Calculated properties

Cs3AsSe3 (space group P213) by r2SCAN+rVV10 -> bulk modulus 13 GPa
LiZn2BS4 (space group Pmc21) by a calculation of effective masses (r2SCAN on HSE06's structure, without spin-orbit coupling) -> distance from the electrons' edge to the other spin's 0.00 eV, electrons' distance to the next band at their edge 0.04 eV, holes' least distance to the next band, among the states near their edge 0.00 eV, hole mass in the lightest direction 0.69 mₑ, hole mass in the heaviest direction 1.96 mₑ, distance from the holes' edge to the other spin's 0.00 eV
CuAl3O6 (space group C2), (100) slab by r2SCAN+U -> surface energy 1.7 J/m2
ordered SnSe0.75S0.25 (space group Pm), H in an interstitial position (H_i) by the study of a defect (r2SCAN+rVV10, against HSE06's band edges) -> defect's formation energy in mid-gap, under the growth that favours it 1.41 eV
Ti7Pt2C6 (space group P-3m1) by r2SCAN -> density 7.78 g/cm³, cohesive energy 6.92 eV/atom, states at Fermi level 0.32 per eV per atom
ScNbGa (space group P4/nmm) by r2SCAN -> density 5.93 g/cm³, energy above competing phases -3 meV/atom, cohesive energy 4.91 eV/atom, states at Fermi level 0.38 per eV per atom
In6Se7 (space group P21/m), (001) surface by r2SCAN+rVV10 -> surface energy 0.3 J/m2
CaMg3Ni2H8 (space group P-1) by r2SCAN -> energy of formation -0.4 eV/atom
LiMgGaO3 (space group Cmc21) by r2SCAN+rVV10, averaged at 300 K -> mean hole mass 2.26 mₑ
ThSiC2 (space group P21/c) by r2SCAN -> density 8.11 g/cm³, energy above competing phases 118 meV/atom, cohesive energy 6.75 eV/atom
KVO3 (space group Pbcm) by G0W0 from r2SCAN -> least direct gap by G0W0 from r2SCAN 5.56 eV, excess of the least direct gap over the band gap by G0W0 from r2SCAN 0.00 eV; vs lab value: band gap = 3.1 eV (powder, 295 K, diffuse reflectance)
Ni3PtN (space group Pm-3m), (310) surface by r2SCAN -> work function 4.9 eV